Q: What does PET-OMAD-S (machine-learned potential) give for Li2GaO2F [P-3m1] (remark: without LO-TO splitting)?
A: The highest optical phonon frequency at Γ is 616 cm⁻¹.

Q: What does r2SCAN give for LaInSiGe [P3m1]?
A: The V/N is 24.5 Å3/atom.

Q: What does LDA give for wurtzite BP [P63mc]?
A: The computed min. direct gap is 2.728 eV.
In experiments on BP (F-43m), the smallest direct gap is 4.25 eV (film, photo- and electroreflectance).

Q: What does MS1 give for GaAl2BN4 [I-4]?
A: The harmonic average of the effective mass of holes over crystal directions is 0.627 mₑ.